{"formula": "V3Ni2", "sg": "I4/mmm, No. 139", "case": "+2% uniaxial strain along [001]", "xc": "MEAM (force field)", "remark": "without LO-TO splitting", "maximum zone-center phonon frequency (no LO-TO splitting) [cm^-1]": 370}
{"formula": "Cs4BeAs2", "sg": "R-3m", "xc": "DFT (r2SCAN)", "remark": "without LO-TO splitting", "maximum zone-center phonon frequency (no LO-TO splitting) [cm^-1]": 779}
{"formula": "AuCu", "sg": "Pm-3m, No. 221", "xc": "EAM (force field)", "remark": "without LO-TO splitting", "maximum zone-center phonon frequency (no LO-TO splitting) [cm^-1]": 179}
{"formula": "rhombohedral Sb2Te3", "sg": "R-3m", "case": "+1.2% shear strain between [1-100] and [11-20]", "experimental value": "unstrained Sb2Te3 (rhombohedral, R-3m): highest zone-centre phonon 165 cm⁻¹ (Raman spectroscopy)", "xc": "DFT (LDA)", "remark": "without LO-TO splitting", "maximum zone-center phonon frequency (no LO-TO splitting) [cm^-1]": 167}
{"formula": "LaPt2AgSi2", "sg": "P-3m1, No. 164", "xc": "DFT (PBEsol)", "remark": "without LO-TO splitting", "maximum zone-center phonon frequency (no LO-TO splitting) [cm^-1]": 312}
{"formula": "MgRuGe2O6", "sg": "C2/m, No. 12", "xc": "DFT (r2SCAN)", "remark": "without LO-TO splitting", "maximum zone-center phonon frequency (no LO-TO splitting) [cm^-1]": 778}
{"formula": "Ba2TeCl2", "sg": "P-3m1, No. 164", "xc": "WC", "remark": "without LO-TO splitting", "maximum zone-center phonon frequency (no LO-TO splitting) [cm^-1]": 162}
{"formula": "Cd2HgSSe2", "sg": "P3m1, No. 156", "xc": "N12", "remark": "without LO-TO splitting", "maximum zone-center phonon frequency (no LO-TO splitting) [cm^-1]": 243}